Computed values

BST50 (Fm-3m, No. 225)
functional: r2SCAN0
computed energy gap: 4.38 eV
measured: Ba0.5Sr0.5TiO3 (alloy, Pm-3m): optical gap = 3.05 eV (film, spin-coated at 5500 rpm on Si(100), annealed 850 C, reflectance Tauc plot)

spinel cadmium chromite (Fd-3m, No. 227)
functional: SCAN
computed energy gap: 2.42 eV

α-iron tetraphosphide
functional: B3LYP
computed energy gap: 2.31 eV
measured: band gap = 0.32 eV (monoclinic, 300 K, thermal gap, twice the resistivity activation energy, resistivity vs temperature)

chalcopyrite manganese germanium diphosphide, geometry optimized with r2SCAN
functional: CAM-B3LYP
computed energy gap: 4.48 eV

calcium fluoride (Fm-3m, No. 225)
functional: r2SCANh
computed energy gap: 9.07 eV
measured: band gap = 12.0 eV (fluorite)

beta-silicon carbide
functional: vdW-DF2
computed energy gap: 1.97 eV
measured: band gap = 2.36 eV (3C, approximate)

tetraindium triselenide (Pnnm, No. 58)
functional: SCAN
computed energy gap: 0.49 eV
measured: band gap = 0.65 eV (approximate)

beryllium aluminate (Pnma, No. 62)
functional: r2SCAN
computed energy gap: 7.38 eV
measured: band gap = 9.0 eV (single crystal, 300 K, estimate from VUV reflection and luminescence excitation spectra)

bixbyite yttrium oxide, geometry optimized with r2SCAN
functional: B3LYP
computed energy gap: 6.08 eV
measured: band gap = 5.6 eV (cubic)

zinc-blende aluminum antimonide
functional: HSE06
computed energy gap: 1.77 eV
measured: band gap = 1.58 eV (indirect)

α-calcium silicon nitride, geometry optimized with r2SCAN
functional: G0W0@HSE06
computed energy gap: 5.52 eV
measured: optical gap = 4.16 eV (orthorhombic, powder, diffuse reflection spectrum)

CdSb-type zinc monoantimonide, geometry optimized with r2SCAN
functional: CAM-B3LYP
computed energy gap: 2.76 eV
measured: band gap = 0.56 eV